HSE run on monoclinic Hf₄Zr₃N₈ (space group C2/m), molybdenum-for-zirconium substitution (site 2 of 2), sublattice concentration 1/6 finished: D(E) averaged from about 0.4 eV below to about 0.4 eV above E_F = 0.222 states/eV per atom
r²SCAN50 run on monoclinic KTcCl₃ (space group Cc), neutral chlorine self-interstitial, 40-atom supercell finished: calculated energy separation between the highest filled and lowest empty states = 5.154 eV, net spin magnetisation per cell = 1 Bohr magnetons, maximum local spin moment = 1.969 Bohr magnetons
r²SCAN run on monoclinic Cu₄Al(010) (space group P2₁/m), film 8.3 angstroms in thickness finished: calculated bandgap = 0.00 eV
PBEsol+DMFT run on orthorhombic copper(II) metasilicate (CuSiO₃) (space group Pmma), lithium-for-silicon substitution, doped with 12.5% lithium (remark: not the ground state) finished: largest local d moment surviving at long times in the paramagnet = 0.956 Bohr magnetons, maximum instantaneous local moment of a d shell = 0.986 Bohr magnetons
vdW-DF-cx run on cubic TiIrCuAl(110) (space group F4̄3m), film 10.7 angstroms in thickness (remark: doubtful: it includes the strain energy of another functional's geometry) finished: surface energy σ = 2.27 J m⁻²
HISS+SOC run on LiLuF4 (space group I41/a), (101) surface, 9.2 Å film finished: calculated lowest direct band-gap energy E_dir = 9.428 eV; vs lab value: bulk LiLuF4 (scheelite, I41/a): band gap 10.4 eV (single crystal)
HSE run on orthorhombic Ba₂IrPdIn₄(010) (space group Amm2), film 6.8 angstroms in thickness (remark: doubtful: it includes the strain energy of another functional's geometry) finished: surface energy σ = 0.81 J m⁻²
r²SCAN+SOC run on tetragonal LaIr₂B₂C(100) (space group I4/mmm), film 3.8 angstroms in thickness (remark: doubtful) finished: D(E) averaged from about 0.2 eV below to about 0.2 eV above E_F = 0.550 states/eV per atom
GGA-PBEsol run on Sc2AsSe, (11-20) film, about 10 Å thick ({110} on the underlying cubic axes) finished: D(E) averaged from about 0.2 eV below to about 0.2 eV above E_F = 0.483 states/eV per atom
r²SCAN run on tetragonal LaAu₃In₄ (space group P4/mmm), neutral indium self-interstitial, 32-atom supercell finished: D(E) averaged from about 0.4 eV below to about 0.4 eV above E_F = 0.343 states/eV per atom
HSE run on hexagonal KCuTe (space group P6₃/mmc) finished: cell parameter a = 4.481 Å, lattice constant c = 10.11 Å, crystallographic density D_x = 4.348 g/cm^3, mean nearest-neighbour (NN) spacing = 2.930 Å, minimum distance between any two atoms = 2.587 Å; vs lab value: a = 4.46 Å
HISS run on YSeF (space group P-6m2), La substituting for Y, 1 in 8 finished: calculated largest spacing between adjacent energy levels near the Fermi level = 2.704 eV, calculated energy separation between the highest filled and lowest empty states = 2.704 eV
HSE06+D3(BJ) run on tetragonal OsO₂Cl₂ (space group I4/mmm), 2D sheet, 3 ML finished: calculated bandgap = 0.00 eV
r²SCAN+SOC run on rhombohedral Ag₄Cu₃ (space group R3̄m), neutral missing copper atom (next to 12 Cu), 28-site supercell, μ_Ag at the Ag-rich limit (remark: doubtful: it includes the strain energy of another functional's geometry) finished: formation energy = 1.40 eV
GGA-PBEsol run on monoclinic Sc₈As₃Se₄ (space group C2/m) finished: ΔE_f = -1.48 eV per atom
LDA run on trigonal KNaCd₂Sb₂(112̄0) (space group P3̄m1), film 9.6 angstroms in thickness finished: VBM depth below vacuum = 3.98 eV
GGA-PBEsol run on orthorhombic Na₂FeSe₂ (space group Ibam) (remark: not the ground state) finished: maximum local spin moment = 3.192 Bohr magnetons
HSE run on monoclinic InAlS₂ (space group C2/m), nitrogen-for-sulfur substitution (2-fold site), sublattice concentration 1/16 finished: substitutional energy = 1.90 eV
GGA-PBEsol run on CuGa₂Te₄, slab model of the (101) surface, ~10 Å thick, indexed on the ordered crystal's axes, outermost Te replaced by S finished: D(E) averaged from about 0.2 eV below to about 0.2 eV above E_F = 0.589 states/eV per atom
r²SCAN+rVV10 run on In₄Se₃S, 2D sheet (remark: doubtful) finished: E_vac − E_CBM = 4.30 eV
MACE-MPA-0 (machine-learned potential) run on monoclinic Ta₄Mo₃ (space group C2/m) finished: atomic volume = 17.0 Å^3/atom
SevenNet-l3i5 (machine-learned potential) run on trigonal Ag₈Cu(0001) (space group P3̄1m), film 6.9 angstroms in thickness finished: surface energy σ = 0.67 J m⁻²
HSE run on tetragonal Pt₂Sn(100) (space group I4/mmm), film 9.8 angstroms in thickness finished: D(E) averaged from about 0.2 eV below to about 0.2 eV above E_F = 0.330 states/eV per atom
GGA-PBEsol run on tetragonal AgBSe₂(110) (space group I4̄2d), film 8.0 angstroms in thickness finished: surface energy σ = 0.22 J m⁻²
r²SCAN run on TiNb2Ge6 (space group C222), (001) surface, 13.5 Å film finished: mean nearest-neighbour (NN) spacing = 2.633 Å, separation of the film's two opposite outermost atomic planes = 11.52 Å, minimum distance between any two atoms = 2.585 Å
GGA-PBEsol run on orthorhombic In₇GaP₂As₆ (space group Pmm2), neutral gallium on the arsenic site (site 2 of 4), 32-atom supercell (remark: doubtful) finished: net spin magnetisation per cell = 0.335 Bohr magnetons, maximum local spin moment = 0.052 Bohr magnetons
GGA-PBEsol run on tetragonal TaNb₂Mo₅(100) (space group I4/mmm), film 9.0 angstroms in thickness finished: WF = 4.55 eV
r²SCAN run on tetragonal potassium pentafluoromanganate(III) (K₂MnF₅) (space group P4/mmm) (remark: not the ground state) finished: magnetic moment per atom = 0.50 μB/atom
r²SCAN+rVV10 run on trigonal Al₄P₂AsSb (space group P3m1) finished: atomic volume = 23.0 Å^3/atom
HSE06+D3(BJ) run on monoclinic BiSbSSe₂ (space group Pm) (remark: doubtful: it includes the strain energy of another functional's geometry) finished: ΔH_mix relative to Sb₂SSe₂ (R3m) and Bi₂SSe₂ (R3m) = 0.574 meV atom⁻¹
r²SCAN+D3(BJ) run on zinc blende gallium(III) antimonide, rhodium-for-gallium substitution, sublattice concentration 1/16 finished: calculated energy separation between the highest filled and lowest empty states = 0.000 eV
GGA-PBEsol run on tetragonal In₃Al₂AsSb₄(100) (space group I4̄m2), film 8.9 angstroms in thickness finished: E_vac − E_CBM = 4.11 eV